Within PET-MAD-S 1.6 (machine-learned potential), SrIn5 in P6/mmm (+1.12% shear strain between [11-20] and [0001]) is found to have an E(ε) − E(0) of 0.231 meV/atom and a τ_shear of 0.214 GPa.
Within HISS, Pb4MgSe2Te3 in R3m is found to have a calculated min. direct gap of 1.176 eV.
Ca2MgPd2 in Immm (+2.4% biaxial strain in the (001) plane, other dimensions held) was studied in PET-OMAD-S (machine-learned potential), where its E(ε) − E(0) equals 11.22 meV/atom and its mean biaxial stress (tension positive) equals 3.222 GPa.
Within N12-SX, Cs2MoOBr5 in I4mm (+3% biaxial strain in the (001) plane, other dimensions held) is found to have a calculated band gap E_g of 2.34 eV.
Within r²SCAN+rVV10, WSnS2Se2 in P-3m1 is found to have a lowest ω_opt(Γ) (< 0 if imaginary) of 25.83 cm⁻¹.
Within HSE12s, Mg7S2Se3Te2 in R3m is found to have a V/N of 27.1 Å³/atom.
Within rSCAN, ScGaN2 in P4/nmm (remark: doubtful: it includes the strain energy of another functional's geometry) is found to have a ΔE_f of -1.19 eV/atom.
Co2Sn3Pb in Fmm2 (at 8 GPa) was studied in HSE06, where its calculated band gap E_g equals 0.00 eV.
Within PBEsol, MoWSe6 in C2/m is found to have a S-wave velocity of the polycrystalline material of 2.954 km s⁻¹ and a Debye temperature from elastic constants of 350.1 K.
Within PBEsol, Nb3MoW2Ru3Ni3 in P-1 is found to have a calculated band gap E_g of 0.00 eV.
Within MACE-MPA-0 (machine-learned potential), Ba4Zn2Sb3P in Cm is found to have a bulk modulus K of 35 GPa.
AgPdCuSn in I-4m2 was studied in MACE-MPA-0 (machine-learned potential), where its G_H equals 26.69 GPa, its Young's modulus (Voigt–Reuss–Hill average) equals 73.50 GPa, its elastic tensor component C11 equals 120.5 GPa, its elastic tensor component C12 equals 86.91 GPa, its elastic tensor component C13 equals 89.52 GPa and its elastic tensor component C33 equals 124.0 GPa.
CoAgCu3 in R3m was studied in HSE03, where its V/N equals 13.5 Å³/atom.
CuAl2-type Zr2Ni (+1.5% uniaxial strain along [110]) was studied in HSE06, where its DOS within ~0.2 eV of E_F equals 0.651 states/eV per atom, its E(ε) − E(0) equals 0.370 meV/atom and its uniaxial stress (tension positive) equals 0.290 GPa.
CaAl2Se4 in Cccm was studied in r2SCAN, where its V/N equals 25.4 Å³/atom.
K2ZrH6 in P-62m was studied in PBEsol, where its elastic tensor component C13 equals 12.28 GPa, its elastic tensor component C33 equals 118.6 GPa, its elastic tensor component C44 equals 17.86 GPa, its VRH Poisson's ratio equals 0.242, its longitudinal wave speed c_L in a polycrystal equals 5.191 km s⁻¹ and its S-wave velocity of the polycrystalline material equals 3.030 km s⁻¹.
Rh3PtGa2 in P-3m1 was studied in PET-OMat-S (machine-learned potential) (remark: without LO-TO splitting), where its ω_max(Γ) equals 213 cm⁻¹.
Within SevenNet-0 (machine-learned potential), NiBiTe in Pmn21 is found to have a lowest ω_opt(Γ) (< 0 if imaginary) of 35.74 cm⁻¹.
GeSe2 in P3_121 was studied in SevenNet-0 (machine-learned potential), where its ΔE_f equals -0.22 eV/atom. In experiments on GeSe2 (phase not stated), the formation enthalpy is -90 kJ/mol (298 K).
Within PBEsol, YScGa2N4 in P4mm is found to have a lowest ω_opt(Γ) (< 0 if imaginary) of -222.3 cm⁻¹.
Within r2SCAN, K3BiF6 in R3 is found to have a crystallographic density D_x of 3.716 g/cc, an average nearest-neighbor distance ⟨d_NN⟩ of 2.371 Å, a lattice constant a of 6.551 Å, a lattice constant c of 15.88 Å and a K–neighbour distance averaged over the 6 closest atoms of 2.660 Å.
Rb2PdAuF6 in Fm-3m was studied in BLYP (remark: doubtful: a missing or small moment may come from starting with too little spin, or none), where its DOS within ~0.2 eV of E_F equals 0.305 states/eV per atom.
NbNi2Si2 in I4/mmm was studied in HSE06, where its elastic tensor component C33 equals 340.7 GPa, its elastic tensor component C44 equals 100.1 GPa, its VRH Poisson's ratio equals 0.304, its longitudinal wave speed c_L in a polycrystal equals 6.972 km s⁻¹, its S-wave velocity of the polycrystalline material equals 3.701 km s⁻¹ and its Debye temperature from elastic constants equals 528.4 K.
Within HSE06, BaIrSiO6 in P312 (+2% uniaxial strain along [11-20], other dimensions held) is found to have a maximum local spin moment of 1.357 μ_B, an E(ε) − E(0) of 4.172 meV/atom and a uniaxial stress (tension positive) of 4.821 GPa.
Within DD-r²SCANH, CuAu-ordered GaAlN2 (+2.25% shear strain between [100] and [001]) is found to have a calculated band gap E_g of 4.74 eV.
Within PET-MAD-S 1.6 (machine-learned potential), MgBiS2Br in C2/m is found to have a G_H of 24.38 GPa, a Young's modulus (Voigt–Reuss–Hill average) of 59.98 GPa, a VRH Poisson's ratio of 0.230, a longitudinal wave speed c_L in a polycrystal of 3.658 km s⁻¹, a S-wave velocity of the polycrystalline material of 2.166 km s⁻¹ and a Debye temperature from elastic constants of 247.2 K.
CuPN2 in I-42d (+0.8% uniaxial strain along [001]) was studied in r2SCAN, where its V/N equals 9.6 Å³/atom.
alpha-Bi2SeO5 in Aem2 (+0.8% biaxial strain in the (100) plane) was studied in r²SCAN+D3(BJ), where its V/N equals 16.0 Å³/atom. When unstrained Bi2SeO5 (Aem2) is measured, the volume is 15.91 Å³/atom (293 K, diffraction).
Within HISS, Ti6PdPt in Pm-3 (+2.25% biaxial strain in the (110) plane) is found to have a calculated band gap E_g of 0.00 eV.
NbMo3Se7Te in P3m1 (at 4.5 GPa) was studied in r²SCAN+D3(BJ), where its lowest ω_opt(Γ) (< 0 if imaginary) equals 23.92 cm⁻¹.
Within HSE06, Mg2Cd3HgS6 in P3m1 is found to have a calculated band gap E_g of 1.90 eV.
Within HSE06, Sb2Te2O7 in C2/m is found to have a crystallographic density D_x of 5.239 g/cc, an average nearest-neighbor distance ⟨d_NN⟩ of 1.934 Å, a lattice constant a of 8.176 Å, a b-axis length of 7.961 Å, a lattice constant c of 6.073 Å and an angle between the a and c axes of the conventional cell of 101.7 deg.